DFT results

At the PET-OMAD-S (machine-learned potential) level, tetragonal Ti2WAl5 (P4/mmm, #123) shows a C44 of 90.02 GPa and a polycrystalline Poisson's ratio ν (Hill average) of 0.268.
At the DFT-PBEsol level, TiCu2Al (Fm-3m) shows a C44 of 109.4 GPa, a polycrystalline Poisson's ratio ν (Hill average) of 0.311, a longitudinal acoustic velocity (polycrystalline average) of 6.077 km s⁻¹, a transverse elastic wave velocity in the polycrystal of 3.184 km s⁻¹ and an elastic Debye temperature θD of 448.2 K.
According to DFT-PBEsol, AuPd2In (P-3m1) has a C44 of 57.46 GPa, a polycrystalline Poisson's ratio ν (Hill average) of 0.398, a longitudinal acoustic velocity (polycrystalline average) of 3.786 km s⁻¹, a transverse elastic wave velocity in the polycrystal of 1.556 km s⁻¹ and an elastic Debye temperature θD of 205.0 K.
At the PET-OMAD-S (machine-learned potential) level, tetragonal SnGe4Pb (I-4m2, #119) shows a C44 of 27.97 GPa, a polycrystalline Poisson's ratio ν (Hill average) of 0.305, a longitudinal acoustic velocity (polycrystalline average) of 3.548 km s⁻¹, a transverse elastic wave velocity in the polycrystal of 1.878 km s⁻¹ and an elastic Debye temperature θD of 206.9 K.
At the DFT-PBEsol level, chalcopyrite CuGaTe2 shows a C44 of 35.46 GPa, a max. Γ phonon freq. (computed cell) of 205.2 cm⁻¹, a polycrystalline Poisson's ratio ν (Hill average) of 0.296, a longitudinal acoustic velocity (polycrystalline average) of 3.902 km s⁻¹, a transverse elastic wave velocity in the polycrystal of 2.102 km s⁻¹ and an elastic Debye temperature θD of 233.4 K. Experimentally, CuGaTe2 (I-42d) has a longitudinal speed of sound of 3.817 km/s, a transverse speed of sound of 2.072 km/s and a Debye temperature of 183 K (chalcopyrite).
According to DFT-PBEsol, cubic TaWMo2 (Fm-3m, #225) has a C44 of 105.9 GPa, a polarization-averaged intraband plasma energy of 7.611 eV, a direction-averaged resistivity scaling figure of merit (ρ0λ) of 7.322 10⁻¹⁶ Ω m², a polycrystalline Poisson's ratio ν (Hill average) of 0.304, a longitudinal acoustic velocity (polycrystalline average) of 5.508 km s⁻¹ and a transverse elastic wave velocity in the polycrystal of 2.922 km s⁻¹.
According to DFT-PBEsol, B2 CoAl (3 GPa) has a C44 of 161.4 GPa, a polycrystalline Poisson's ratio ν (Hill average) of 0.249, a longitudinal acoustic velocity (polycrystalline average) of 7.620 km s⁻¹, a transverse elastic wave velocity in the polycrystal of 4.405 km s⁻¹ and an elastic Debye temperature θD of 653.3 K. In the lab, CoAl (Pm-3m) at ambient pressure shows a Debye temperature of 630 K (calorimetric, adiabatic low-temperature calorimetry).
According to PET-OMAD-S (machine-learned potential), rhombohedral ordered Cd0.5Hg0.5Se (R3m, #160) has a C44 of 12.55 GPa, a polycrystalline Poisson's ratio ν (Hill average) of 0.369, a longitudinal acoustic velocity (polycrystalline average) of 3.198 km s⁻¹, a transverse elastic wave velocity in the polycrystal of 1.457 km s⁻¹ and an elastic Debye temperature θD of 160.2 K.
At the DFT-PBEsol level, trigonal GaAl2NP2 (P3m1, #156) shows a C44 of 44.07 GPa, a polycrystalline Poisson's ratio ν (Hill average) of 0.285, an empirically predicted hardness HV of 7.823 GPa, a longitudinal acoustic velocity (polycrystalline average) of 7.252 km s⁻¹, a transverse elastic wave velocity in the polycrystal of 3.977 km s⁻¹ and an elastic Debye temperature θD of 514.7 K.
At the PET-OMAD-S (machine-learned potential) level, AlB2-type ZrB2 (P6/mmm, #191) (10 GPa) shows a C44 of 256.2 GPa, a polycrystalline Poisson's ratio ν (Hill average) of 0.160, a longitudinal acoustic velocity (polycrystalline average) of 9.245 km s⁻¹, a transverse elastic wave velocity in the polycrystal of 5.881 km s⁻¹ and an elastic Debye temperature θD of 904.1 K. In the lab, ZrB2 (P6/mmm) at ambient pressure shows a C44 of 247.5 GPa (single crystal, 300 K), a Poisson's ratio of 0.144 (298 K) and a Debye temperature of 585 K (calorimetric, low temperature, acoustic modes only convention, low-temperature heat capacity).
At the DFT-PBEsol level, cubic TiAgIrAl (F-43m, #216) shows a C44 of 82.39 GPa and a polycrystalline Poisson's ratio ν (Hill average) of 0.392.
According to DFT (LDA), cubic LuHgSn (F-43m, #216) has a C44 of 1.93 GPa, a polycrystalline Poisson's ratio ν (Hill average) of 0.482, a longitudinal acoustic velocity (polycrystalline average) of 2.601 km s⁻¹, a transverse elastic wave velocity in the polycrystal of 0.485 km s⁻¹ and an elastic Debye temperature θD of 56.41 K.
At the PET-OMat-S (machine-learned potential) level, tetragonal RuCoSi2 (P4/mmm, #123) shows a C44 of 87.88 GPa, a polycrystalline Poisson's ratio ν (Hill average) of 0.319, a longitudinal acoustic velocity (polycrystalline average) of 6.729 km s⁻¹, a transverse elastic wave velocity in the polycrystal of 3.471 km s⁻¹ and an elastic Debye temperature θD of 508.8 K.
At the DFT-PBEsol level, zinc blende CdS (F-43m, #216) (8 GPa) shows a C44 of 17.96 GPa, a polycrystalline Poisson's ratio ν (Hill average) of 0.446, a longitudinal acoustic velocity (polycrystalline average) of 4.543 km s⁻¹, a transverse elastic wave velocity in the polycrystal of 1.419 km s⁻¹ and an elastic Debye temperature θD of 170.9 K. Experimentally, CdS (P63mc) at ambient pressure has a Poisson's ratio of 0.38 and a longitudinal speed of sound of 4.5 km/s (300 K). Experimentally, CdS (hexagonal, class 6mm, P63mc) at ambient pressure has a transverse speed of sound of 1800 m/s (piezoelectrically stiffened shear mode v4D). Experimentally, CdS (wurtzite, P63mc) at ambient pressure has a Debye temperature of 219 K (0 K).
At the PET-OMAD-S (machine-learned potential) level, rhombohedral YScIn2N4 (R-3m, #166) shows a C44 of 71.17 GPa, a polycrystalline Poisson's ratio ν (Hill average) of 0.283, a longitudinal acoustic velocity (polycrystalline average) of 6.531 km s⁻¹, a transverse elastic wave velocity in the polycrystal of 3.591 km s⁻¹ and an elastic Debye temperature θD of 512.1 K.
According to DFT-PBEsol, tetragonal Pb2SnSe3 (I4/mmm, #139) has a C44 of 17.44 GPa, a polycrystalline Poisson's ratio ν (Hill average) of 0.263, a longitudinal acoustic velocity (polycrystalline average) of 3.515 km s⁻¹, a transverse elastic wave velocity in the polycrystal of 1.993 km s⁻¹ and an elastic Debye temperature θD of 218.1 K.
At the DFT-PBEsol level, tetragonal RhPtAl2 (P4/mmm, #123) shows a C44 of 99.41 GPa.
According to PET-OMAD-S (machine-learned potential), tetragonal Ti2Ag (I4/mmm, #139) has a C44 of 65.85 GPa, a polycrystalline Poisson's ratio ν (Hill average) of 0.362, a longitudinal acoustic velocity (polycrystalline average) of 4.633 km s⁻¹, a transverse elastic wave velocity in the polycrystal of 2.155 km s⁻¹ and an elastic Debye temperature θD of 283.7 K.
According to DFT-PBEsol, rock salt NbC (Fm-3m, #225) (7.5 GPa) has a C44 of 175.4 GPa, a polycrystalline Poisson's ratio ν (Hill average) of 0.236, a longitudinal acoustic velocity (polycrystalline average) of 8.988 km s⁻¹, a transverse elastic wave velocity in the polycrystal of 5.281 km s⁻¹ and an elastic Debye temperature θD of 789.4 K. In the lab, NbC (Fm-3m) at ambient pressure shows a Poisson's ratio of 0.22 (298 K). In the lab, NbC (NaCl type, Fm-3m) at ambient pressure shows a Debye temperature of 637 K (298 K, diffraction, X-ray Debye-Waller factors). In the lab, NbC (rock salt, Fm-3m) at ambient pressure shows a C44 of 150 GPa (single crystal).
According to PET-OMAD-S (machine-learned potential), scheelite-type PbWO4 (I4_1/a, #88) has a C44 of 21.61 GPa, a polycrystalline Poisson's ratio ν (Hill average) of 0.352, a longitudinal acoustic velocity (polycrystalline average) of 3.448 km s⁻¹, a transverse elastic wave velocity in the polycrystal of 1.648 km s⁻¹ and an elastic Debye temperature θD of 224.5 K.
At the PET-OMAD-S (machine-learned potential) level, hexagonal K3As (P6_3/mmc, #194) shows a C44 of 5.09 GPa, a polycrystalline Poisson's ratio ν (Hill average) of 0.289, a longitudinal acoustic velocity (polycrystalline average) of 3.179 km s⁻¹, a transverse elastic wave velocity in the polycrystal of 1.730 km s⁻¹ and an elastic Debye temperature θD of 173.3 K.
According to DFT-PBEsol, tetragonal Hg2ZnTe3 (I-4m2, #119) has a C44 of 23.48 GPa, a polycrystalline Poisson's ratio ν (Hill average) of 0.336, a longitudinal acoustic velocity (polycrystalline average) of 3.018 km s⁻¹, a transverse elastic wave velocity in the polycrystal of 1.502 km s⁻¹ and an elastic Debye temperature θD of 157.5 K.
At the PET-OMAD-S (machine-learned potential) level, rhombohedral ordered In0.5Al0.5N (R-3m, #166) shows a C44 of 116.7 GPa, a polycrystalline Poisson's ratio ν (Hill average) of 0.229, a longitudinal acoustic velocity (polycrystalline average) of 7.434 km s⁻¹, a transverse elastic wave velocity in the polycrystal of 4.406 km s⁻¹ and an elastic Debye temperature θD of 666.1 K.
According to PET-OMAD-S (machine-learned potential), trigonal BaAlGeH (P3m1, #156) has a C44 of 39.52 GPa, a polycrystalline Poisson's ratio ν (Hill average) of 0.198, a longitudinal acoustic velocity (polycrystalline average) of 4.446 km s⁻¹, a transverse elastic wave velocity in the polycrystal of 2.728 km s⁻¹ and an elastic Debye temperature θD of 326.2 K.